Calculated properties

Within GGA-PBE, rock-salt TiN (remark: without LO-TO splitting) is found to have a highest phonon wavenumber at q = 0 (without LO–TO splitting) of 507 cm⁻¹.
Within GGA-PBEsol, a sheet of Ge2PBr (remark: without LO-TO splitting) is found to have a highest phonon wavenumber at q = 0 (without LO–TO splitting) of 373 cm⁻¹.
In the lab, unstrained SiO2 (rutile (stishovite), P42/mnm) shows a highest zone-centre phonon of 967 cm⁻¹ (Raman scattering). Within non-SCC DFTB (tight binding), β-quartz SiO2 (+0.8% biaxial strain in the (0001) plane) (remark: without LO-TO splitting) is found to have a highest phonon wavenumber at q = 0 (without LO–TO splitting) of 1204 cm⁻¹.
Measurements on HgS (P3221) find a highest zone-centre phonon of 342 cm⁻¹ (Raman and infrared spectroscopy). trigonal HgS in #154 was studied in GGA-PBE (remark: without LO-TO splitting), where its highest phonon wavenumber at q = 0 (without LO–TO splitting) equals 337 cm⁻¹.
Within LDA, monoclinic InAg7Se4 in #12 (remark: without LO-TO splitting) is found to have a highest phonon wavenumber at q = 0 (without LO–TO splitting) of 248 cm⁻¹.
hexagonal LaGa2 in #191 (-0.75% biaxial strain in the (0001) plane) was studied in PET-OMat-S (machine-learned potential) (remark: without LO-TO splitting), where its highest phonon wavenumber at q = 0 (without LO–TO splitting) equals 241 cm⁻¹.
Within GGA-PBEsol, trigonal Pb2CGe in #156 (remark: without LO-TO splitting) is found to have a highest phonon wavenumber at q = 0 (without LO–TO splitting) of 437 cm⁻¹.
Within AM05, cubic Zr3Ag in #221 (-1.5% biaxial strain in the (001) plane) (remark: without LO-TO splitting) is found to have a highest phonon wavenumber at q = 0 (without LO–TO splitting) of 204 cm⁻¹.
Within PET-OMat-S (machine-learned potential), trigonal Pb2Zn2SeSTe2 in #156 (remark: without LO-TO splitting) is found to have a highest phonon wavenumber at q = 0 (without LO–TO splitting) of 268 cm⁻¹.
Measurements on CuInO2 (R-3m) find a highest zone-centre phonon of 678 cm⁻¹ (3-layer polytype, powder, Raman). delafossite CuInO2 in R-3m was studied in r²SCAN (remark: without LO-TO splitting), where its highest phonon wavenumber at q = 0 (without LO–TO splitting) equals 669 cm⁻¹.
Within LDA, tetragonal NbN in #109 (remark: without LO-TO splitting) is found to have a highest phonon wavenumber at q = 0 (without LO–TO splitting) of 596 cm⁻¹.
Measurements on unstrained TiO2 (rutile, P42/mnm) find a highest zone-centre phonon of 826 cm⁻¹ (single crystal, B2g mode). orthorhombic TiO2 in #62 (+0.75% shear strain between [100] and [010]) was studied in r²SCAN (remark: without LO-TO splitting), where its highest phonon wavenumber at q = 0 (without LO–TO splitting) equals 1018 cm⁻¹.
Within PET-OMat-S (machine-learned potential), orthorhombic MoZrS4 in #65 (remark: without LO-TO splitting) is found to have a highest phonon wavenumber at q = 0 (without LO–TO splitting) of 408 cm⁻¹.
tetragonal MgZnSe2 in #115 was studied in GGA-PBEsol (remark: without LO-TO splitting), where its highest phonon wavenumber at q = 0 (without LO–TO splitting) equals 303 cm⁻¹.
monoclinic BeGa2O4 in #11 was studied in PET-OMat-S+D3(BJ) (machine-learned potential) (remark: without LO-TO splitting), where its highest phonon wavenumber at q = 0 (without LO–TO splitting) equals 831 cm⁻¹.
tetragonal CdZnTe2 in #115 was studied in GGA-PBEsol (remark: without LO-TO splitting), where its highest phonon wavenumber at q = 0 (without LO–TO splitting) equals 173 cm⁻¹.
AuCu3-type ThSn3 in #221 (-1% biaxial strain in the (001) plane) was studied in GGA-PBEsol (remark: without LO-TO splitting), where its highest phonon wavenumber at q = 0 (without LO–TO splitting) equals 145 cm⁻¹.
Within GGA-PBEsol, trigonal Cd2SSe in #156 (+1.5% uniaxial strain along [0001], other dimensions held) (remark: without LO-TO splitting) is found to have a highest phonon wavenumber at q = 0 (without LO–TO splitting) of 257 cm⁻¹.
Within GGA-PBE, cubic Pb4Se3S in #221 (remark: without LO-TO splitting) is found to have a highest phonon wavenumber at q = 0 (without LO–TO splitting) of 88 cm⁻¹.
Within r²SCAN, SnGeSi4 in P3m1 (+1.5% uniaxial strain along [1-100]) (remark: without LO-TO splitting) is found to have a highest phonon wavenumber at q = 0 (without LO–TO splitting) of 474 cm⁻¹.
Within GGA-PBE, a sheet of AsI3 (remark: without LO-TO splitting) is found to have a highest phonon wavenumber at q = 0 (without LO–TO splitting) of 206 cm⁻¹.
dhcp Al was studied in GGA-PBEsol (remark: without LO-TO splitting), where its highest phonon wavenumber at q = 0 (without LO–TO splitting) equals 322 cm⁻¹.
Within r²SCAN, hexagonal MoPb2 in #180 (remark: without LO-TO splitting) is found to have a highest phonon wavenumber at q = 0 (without LO–TO splitting) of 154 cm⁻¹.
Experimentally, Cu2O (Pn-3m) has a highest zone-centre phonon of 79 meV (Γ4- (Γ15-) mode). cuprite Cu2O was studied in GGA-PBEsol (remark: without LO-TO splitting), where its highest phonon wavenumber at q = 0 (without LO–TO splitting) equals 654 cm⁻¹.
MgCoTi4O8 in F-43m was studied in MACE-MPA-0 (machine-learned potential) (remark: without LO-TO splitting), where its highest phonon wavenumber at q = 0 (without LO–TO splitting) equals 583 cm⁻¹.
Within MACE-MPA-0 (machine-learned potential), BaBeTe2 in R-3m (remark: without LO-TO splitting) is found to have a highest phonon wavenumber at q = 0 (without LO–TO splitting) of 204 cm⁻¹.
tetragonal Co2Cu in #123 was studied in GGA-PBE (remark: without LO-TO splitting), where its highest phonon wavenumber at q = 0 (without LO–TO splitting) equals 320 cm⁻¹.
A sheet of GeSe (+0.75% biaxial strain in its plane) was studied in GGA-PBE (remark: without LO-TO splitting), where its highest phonon wavenumber at q = 0 (without LO–TO splitting) equals 232 cm⁻¹.
Within PBE+D3(BJ), LiAlBr4 in P-4m2 (remark: without LO-TO splitting) is found to have a highest phonon wavenumber at q = 0 (without LO–TO splitting) of 322 cm⁻¹.
Within r²SCAN+rVV10, trigonal Cu2InGaO4 in #164 (+2.4% biaxial strain in the (10-10) plane) (remark: without LO-TO splitting) is found to have a highest phonon wavenumber at q = 0 (without LO–TO splitting) of 696 cm⁻¹.
Within SevenNet-0 (machine-learned potential), cubic Cs3PBr6 in #225 (remark: without LO-TO splitting) is found to have a highest phonon wavenumber at q = 0 (without LO–TO splitting) of 230 cm⁻¹.
Within PET-MAD-S 1.6 (machine-learned potential), an ultrathin sheet of HfSSe (+2.25% biaxial strain in its plane) (remark: without LO-TO splitting) is found to have a highest phonon wavenumber at q = 0 (without LO–TO splitting) of 290 cm⁻¹.